tetragonal VF₅ (space group P4/n, tetragonal) | vdW-DF2 | V/N 13.9 Å³/atom [measured: VF5 (Pnma): volume 14.16 Å³/atom (diffraction)]
hexagonal Sn₂Ti₃Zr₃Si (space group P6̄2m, hexagonal) | HISS | calculated band gap E_g 0.00 eV
orthorhombic Al₄AgNiIr₂ (space group Cmmm, orthorhombic) | PBEsol+DMFT | highest long-lived on-site d-electron moment in the paramagnetic (PM) phase 0.014 μB | largest equal-time local magnetic moment of any d shell 0.918 μB | m*/m_band 1.035
AgAsO2 (space group P21/m) | DFT-HSE06 | electron effective mass 0.57 m_0
tetragonal Pt₄Mo (space group I4/m, tetragonal), (001) in-plane biaxial strain of +1% | MEAM (force field) | total energy per atom referenced to zero strain 2.339 meV atom⁻¹ | ⟨σ_∥⟩ (tension positive) 2.417 GPa
rhombohedral GeSi₈C (space group R3m, rhombohedral) | r2SCAN+SOC | calculated band gap E_g 0.00 eV
rock salt NaBr (space group Fm3̄m, cubic), uniaxially strained by -1% along [110] | DFT (LDA) | V/N 24.5 Å³/atom [measured: unstrained NaBr (Fm-3m): volume 26.65 Å³/atom (305 K, diffraction)]
monoclinic Al₃InAsSb₃ (space group Cm, monoclinic) | DFT-PBEsol | frequency of the lowest Γ-point optical mode (negative values denote imaginary frequencies) 36.06 cm-1
orthorhombic Pt₃Pd₃Nb₂ (space group C222, orthorhombic) | BEEF-vdW | V/N 16.0 Å³/atom
monoclinic Ba₄SbICl₄ (space group Cm, monoclinic), uniaxially strained by +1% along [010] | AM05 | calculated lowest direct bandgap 1.771 eV
tetragonal CdRbP (space group P4/nmm, tetragonal) | DFT-PBEsol | V/N 26.7 Å³/atom
orthorhombic SnNi₄Y (space group Cmmm, orthorhombic) | r2SCAN+rVV10 | V/N 14.8 Å³/atom
cubic Zn₃CuTe₄ (space group P4̄3m, cubic) | DFT-r2SCAN | V/N 27.5 Å³/atom
cubic HgMg₃Te₄ (space group P4̄3m, cubic), 6 GPa | DFT-r2SCAN (remark: without LO-TO splitting) | maximum zone-center phonon frequency (no LO-TO splitting) 312 cm-1
rhombohedral SnScSbTe₄ (space group R3m, rhombohedral), uniaxially strained by +2% along [0001] | optB88-vdW | V/N 33.3 Å³/atom
rhombohedral CsHS (space group R3m, rhombohedral) | DFT-r2SCAN | calculated lowest direct bandgap 3.654 eV
CdBe3SeTe3 (space group Amm2) | DFT-r2SCAN | V/N 24.1 Å³/atom
orthorhombic AgLiAu₆ (space group Cmmm, orthorhombic), uniaxially strained by -0.75% along [010] | MACE-MPA-0 (machine-learned potential) | V/N 17.6 Å³/atom
rhombohedral Ga₄C₃ (space group R3̄m, rhombohedral), (0001) in-plane biaxial strain of +0.8% | DFT-HSE06 (remark: without LO-TO splitting) | maximum zone-center phonon frequency (no LO-TO splitting) 705 cm-1
tetragonal GaPd₅Y (space group P4/mmm, tetragonal) | DFT-r2SCAN | crystallographic density D_x 9.727 g/cc | average nearest-neighbor distance ⟨d_NN⟩ 2.621 Å | length of lattice vector a 4.077 Å | unit-cell parameter c 7.094 Å | average Ga-site bond length (8 nearest neighbors) 2.517 Å
tetragonal TiLaBN (space group P4/nmm, tetragonal) | DFT-PBEsol | single-crystal elastic constant C13 63.34 GPa | single-crystal elastic constant C33 290.1 GPa | single-crystal elastic constant C44 58.72 GPa | maximum site-projected spin moment 0.628 μB | Poisson's ratio from the Hill-averaged bulk and shear moduli 0.287 | longitudinal sound speed in the polycrystalline material 6.012 km s⁻¹
monoclinic In₂C₃ (space group C2/m, monoclinic) | DFT-HSE06 | V/N 16.0 Å³/atom
CrVO4-type TlPO₄ | DFT-PBEsol | Debye temperature derived from elastic moduli 328.7 K
cubic Cu₄Si (space group Im3̄m, cubic) | PET-MAD-S 1.6 (machine-learned potential) | longitudinal sound speed in the polycrystalline material 4.978 km s⁻¹ | polycrystalline transverse sound velocity 2.464 km s⁻¹ | Debye temperature derived from elastic moduli 335.3 K
tetragonal CuBaF₄ (space group P4/mbm, tetragonal) | PBE0 | calculated band gap E_g 6.05 eV
MgBe3Te4 (space group P-43m) | DFT-PBEsol | low-frequency dielectric constant 8.9
tetragonal CuSc₂Mg₂ (space group I4/mmm, tetragonal), uniaxially strained by -1.5% along [100] | DFT-r2SCAN (remark: doubtful: two programs disagree under PBEsol) | unit-cell parameter c 19.49 Å
monoclinic SbOCl₂Br (space group C2/m, monoclinic) | rVV10 | formation energy per atom -0.86 eV per atom
Pt2AuCu (space group P4mm) | DFT (LDA) | DOS near E_F (about ±0.2 eV) 0.865 states/eV per atom | Fermi velocity averaged over the Fermi surface 4.104 10⁵ m/s
monoclinic Ag₂Y₂Ba₂SeS₅ (space group Cm, monoclinic) | DFT-r2SCAN (remark: without LO-TO splitting) | maximum zone-center phonon frequency (no LO-TO splitting) 281 cm-1
cubic Co₄TiSc (space group F4̄3m, cubic) | r2SCAN+rVV10 | V/N 12.3 Å³/atom
triclinic CaSrN₂H (space group P1̄, triclinic) | DFT-PBEsol | formation energy per atom -0.66 eV per atom